DFT results

GGA-PBE run on BaCO3 (space group No. 160) finished: volume = 15.7 Å³/atom; vs measured: BaCO3 (Pnma): volume = 15.19 Å³/atom (diffraction)
r²SCAN run on Co2VO4 (space group R3m) finished: volume = 10.3 Å³/atom
r2SCAN+U run on Co3Cu3O8 (space group No. 115) finished: volume = 9.7 Å³/atom
r²SCAN run on α-Si3Ta5 (space group No. 140) finished: volume = 15.8 Å³/atom; vs measured: volume = 15.44 Å³/atom (diffraction)
r²SCAN run on FeV3Zr2 (space group No. 194) finished: volume = 16.2 Å³/atom
r2SCAN+rVV10 run on H5RhSr2 (space group No. 31) finished: volume = 13.6 Å³/atom
GGA-PBE run on Cs3BAs2 (space group C2/c) finished: volume = 40.7 Å³/atom
GGA-PBE run on MoSi2 (space group No. 180) finished: volume = 13.6 Å³/atom; vs measured: MoSi2 (I4/mmm): volume = 13.42 Å³/atom (diffraction)